First-principles data

Task: estimate the rMS-RPBEl result for the P_N defect (site 2 of 2) in orthorhombic GeMgN2 in Pna21 (substituted fraction x = 1/16).
Answer: calculated widest gap in the density of states around E_F 2.383 eV and calculated HOMO-LUMO energy gap ΔE_HL 2.383 eV
In the lab, GeMgN2 (Pna21) shows a band gap of 4.28 eV (film, optical transmittance).

Task: estimate the r²SCAN+SOC result for AgIn2Te3I in Cm.
Answer: calculated widest gap in the density of states around E_F 0.741 eV and calculated HOMO-LUMO energy gap ΔE_HL 0.741 eV

Task: estimate the HSE06 hybrid DFT result for the Y_Nb defect in ζ-Nb2O5 (25% Y doping) (remark: doubtful).
Answer: calculated widest gap in the density of states around E_F 2.162 eV
Experiment gives undoped Nb2O5 (U3O8 type) a band gap of 3.3 eV.

Task: estimate the rSCAN result for the B_S defect in rhombohedral GaS in R-3m (substituted fraction x = 1/14).
Answer: calculated widest gap in the density of states around E_F 1.190 eV and calculated HOMO-LUMO energy gap ΔE_HL 0.000 eV
When GaS (3-layer polytype, R-3m) is measured, the band gap is 2.55 eV (film, room-temperature photoluminescence).

Task: estimate the DSH result for the W_Hf defect in t-HfO2 (substituted fraction x = 1/16).
Answer: calculated widest gap in the density of states around E_F 4.334 eV, calculated HOMO-LUMO energy gap ΔE_HL 4.334 eV, M_tot per cell 2 μ_B and largest single-site spin moment (m_max) 1.177 μ_B
Measurements on undoped HfO2 (amorphous) find a band gap of 5.7 eV (electron energy loss spectroscopy).

Q: What does r2SCAN meta-GGA give for the Te_Ta defect in ferroelectric LiO3Ta (7.14% Te doping)?
A: The calculated widest gap in the density of states around E_F is 2.514 eV and the calculated HOMO-LUMO energy gap ΔE_HL is 0.506 eV.
As measured, undoped LiO3Ta (R3c) has a band gap of 4.7 eV.

Task: estimate the MGGAC result for Li2O in Pnma.
Answer: calculated widest gap in the density of states around E_F 7.248 eV and calculated HOMO-LUMO energy gap ΔE_HL 7.248 eV
As measured, Li2O (Fm-3m) has an optical gap of 6.6 eV (optical absorption).

Q: What does HSE06 hybrid DFT give for Ag substituting for W in wolframite-type MgWO4 in P2/c (1 in 4)?
A: The calculated widest gap in the density of states around E_F is 1.912 eV, the calculated HOMO-LUMO energy gap ΔE_HL is 1.806 eV, the M_tot per cell is 1 μ_B and the largest single-site spin moment (m_max) is 0.667 μ_B.
In experiments on undoped MgWO4 (P2/c), the band gap is 4.95 eV (77 K, excitation threshold of thermally stimulated luminescence).

Q: What does HSE12 give for the neutral V_P defect (site 3 of 4) in monoclinic Al3InP4 in Pc (32-site supercell)?
A: The calculated widest gap in the density of states around E_F is 1.133 eV, the calculated HOMO-LUMO energy gap ΔE_HL is 0.293 eV, the M_tot per cell is 1 μ_B and the largest single-site spin moment (m_max) is 0.080 μ_B.

Q: What does r²SCAN+SOC give for Th3N4 in R-3m?
A: The calculated widest gap in the density of states around E_F is 1.687 eV and the calculated HOMO-LUMO energy gap ΔE_HL is 1.687 eV.
In the lab, it shows a band gap of 1.7 eV.

Q: What does GW (G0W0@r²SCAN) give for the Cd_Zn defect in tetragonal Cu2O4Zn in I41/amd (substituted fraction x = 1/4) (remark: not the ground state; doubtful)?
A: The calculated widest gap in the density of states around E_F is 1.256 eV and the calculated HOMO-LUMO energy gap ΔE_HL is 1.256 eV.

Task: estimate the HSE06 hybrid DFT result for the Se_S defect (5-fold site) in monoclinic OS2Y2 in P21/c (substituted fraction x = 1/16).
Answer: calculated widest gap in the density of states around E_F 3.537 eV and calculated HOMO-LUMO energy gap ΔE_HL 3.537 eV

Task: estimate the DFT-LDA result for monoclinic AsGa6P5 in P2.
Answer: calculated widest gap in the density of states around E_F 1.369 eV and calculated HOMO-LUMO energy gap ΔE_HL 1.369 eV

Q: What does HSE06 hybrid DFT give for orthorhombic CsLi2Sb in Pmmn?
A: The calculated widest gap in the density of states around E_F is 1.384 eV and the calculated HOMO-LUMO energy gap ΔE_HL is 1.384 eV.

Q: What does DD-r²SCANH give for the Mo_Ta defect in monoclinic O6ScSr2Ta in C2/m (substituted fraction x = 1/4) (remark: doubtful)?
A: The calculated widest gap in the density of states around E_F is 2.816 eV.

Task: estimate the HSE06 hybrid DFT result for a neutral He interstitial in KCuTe in P63/mmc (24-atom cell).
Answer: calculated widest gap in the density of states around E_F 1.720 eV and calculated HOMO-LUMO energy gap ΔE_HL 1.720 eV